First-principles data

MACE-MPA-0 (machine-learned potential) predicts that rutile titania (biaxially strained by +1.5% in the (001) plane) (remark: without LO-TO splitting) has a top zone-centre optical mode of 733 cm^-1. Experiment gives unstrained TiO2 (rutile, P42/mnm) a highest zone-centre phonon of 826 cm⁻¹ (Raman-active B2g mode). LAK predicts that magnesium metastannate (MgSnO$_3$) in Pm$\bar{3}$m, #221 has a volume per atom of 12.8 A^3/atom. DFT-PBE gives AlScGa$_4$In$_2$Se$_{12}$ in P1, #1 (biaxially strained by +1.5% in the (010) plane) a calculated E$_g$^dir of 0.863 eV. MACE-MPA-0 (machine-learned potential) gives Hf$_2$PbSrO$_6$ in I$\bar{4}$2m, #121 a formation energy from the elements of -3.14 eV per atom. DFT (LDA) gives ordered Ga$_{0.5}$Al$_{0.5}$As in P3m1, #156 a volume per atom of 22.5 A^3/atom. MACE-MPA-0 (machine-learned potential) predicts that tetragonal strontium zirconium oxide (uniaxial strain ∥ [001]: +0.8%) has a volume per atom of 14.5 A^3/atom. When unstrained SrZrO3 (Pnma) is measured, the volume is 13.79 Å³/atom (diffraction). DFT-r2SCAN predicts that PbSc$_2$ZnO$_6$ in P$\bar{6}$m2, #187 has a formation energy from the elements of -2.33 eV per atom. PET-OMAD-S (machine-learned potential) predicts that ordered AlSb$_{0.5}$As$_{0.5}$ in F$\bar{4}$3m, #216 has a volume per atom of 25.9 A^3/atom. DFT-r2SCAN gives Al$_3$Y$_2$Sc$_3$N$_8$ in Cm, #8 a volume per atom of 11.5 A^3/atom. MACE-MPA-0 (machine-learned potential) gives Al$_3$TiLa$_2$O$_9$ in Cmmm, #65 (remark: without LO-TO splitting) a top zone-centre optical mode of 783 cm^-1. PET-OMat-S (machine-learned potential) gives Al$_3$AsSb$_2$ in P3m1, #156 a lowest q = 0 optical phonon frequency ν$_{opt}$ (minus sign if imaginary) of 34.34 cm^-1. DFT (LDA) gives Hg2SSe in P3m1 (-2% biaxial strain in the (0001) plane) a volume per atom of 25.8 A^3/atom. DFT-r2SCAN gives Sn$_2$Hf$_2$S$_7$Te in Cm, #8 a formation energy from the elements of -1.01 eV per atom. DFT (LDA) predicts that Pd3Ni3In2Sb2 in Pmm2 has a density of states within about 0.2 eV of the Fermi energy of 0.510 states/eV per atom. DFT-PBE gives scheelite-type CaMoO4 in I41/a (remark: without LO-TO splitting) a top zone-centre optical mode of 858 cm^-1. In experiments on CaMoO4 (I41/a), the highest zone-centre phonon is 877 cm⁻¹ (Raman spectroscopy). rSCAN gives ordered Sc$_{0.5}$Al$_{0.5}$N in P$\bar{6}$m2, #187 a directional harmonic mean hole mass ⟨1/m$_h$*⟩⁻¹ of 0.398 mₑ. GFN1-xTB (tight binding) predicts that WSSe in Cm, #8 (biaxially strained by +1.6% in the (100) plane) has a directional harmonic mean hole mass ⟨1/m$_h$*⟩⁻¹ of 0.656 mₑ, an elastic strain energy of 6.066 meV per atom and an average in-plane normal stress (+ tensile, − compressive) of 3.307 GPa. SCAN predicts that ZrLaBr$_2$ in R3m, #160 (biaxially strained by +1% in the (0001) plane) has a ⟨v$_F$⟩ of 0.997 10⁵ m/s. DFT-r2SCAN gives Ti$_5$TlS$_8$ in C2/m, #12 ((001) biaxial strain, ε$_∥$ = +2.4%, ε$_⊥$ = 0) a calculated VBM–CBM gap of 0.00 eV. DFT-PBEsol predicts that Pb$_2$SnCa in P4/mmm, #123 has a volume per atom of 27.8 A^3/atom. GW (G₀W₀@PBE) predicts that ordered W$_{0.5}$Mo$_{0.5}$S$_2$ in P$\bar{6}$m2, #187 (sheared by +1.8% between the [1$\bar{1}$00] and [0001] axes) has a calculated VBM–CBM gap of 1.27 eV. In the lab, unstrained W0.5Mo0.5S2 (alloy, P63/mmc) shows a band gap of 1.4 eV (photoluminescence at ambient conditions). SevenNet-l3i5 (machine-learned potential) predicts that SnAgCoMn in F$\bar{4}$3m, #216 (uniaxial strain ∥ [111]: +0.8%) has a volume per atom of 16.1 A^3/atom. PET-OMAD-S (machine-learned potential) gives cobalt monoboride (CoB) in Pnma, #62 (uniaxial strain ∥ [100]: +2%) an elastic strain energy of 2.777 meV per atom and a tension-positive uniaxial stress of 5.899 GPa. HSEsol predicts that BaCaTi2O6 in Fm-3m (+1% biaxial strain in the (110) plane) has a calculated VBM–CBM gap of 3.20 eV.